WReS$_2$Te$_2$ (Cm, monoclinic), at 4 gigapascals; rVV10; volume 20.9 Å³/atom
GaBi (gallium bismuthide) (I4/m, tetragonal), at 2 gigapascals; PBEsol; volume 24.4 Å³/atom
Ag$_5$Al$_4$ (Immm, orthorhombic); PET-OMAD-S (machine-learned potential); volume 16.1 Å³/atom
Cu$_2$CdGeS$_2$Se$_2$ (C2, monoclinic); PBEsol; volume 20.9 Å³/atom
NbPdSi (Pnma, orthorhombic), (001) plane strained biaxially by +2%; PBEsol; volume 15.2 Å³/atom
C$_3$Cl$_3$N$_3$ (C2/c, monoclinic), at 2 gigapascals; r²SCAN+D3(BJ); volume 15.1 Å³/atom; vs experiment: C3Cl3N3 (Pmmn) at ambient pressure: volume 21.63 Å³/atom (diffraction)
Bi$_2$STeH$_2$ (P-3m1, trigonal); SevenNet-l3i5 (machine-learned potential); volume 19.0 Å³/atom
ZrTi$_3$Co$_2$Ge$_2$ (Pm, monoclinic); r2SCAN; volume 15.5 Å³/atom